Compound; Symmetry; System; measured; Method; V/N [Å^3/atom]
Li3N; Pm-3m, cubic; +1% uniaxial deformation along [001]; unstrained Li3N (P6/mmm): volume 11.36 Å³/atom (diffraction); BEEF-vdW; 14.6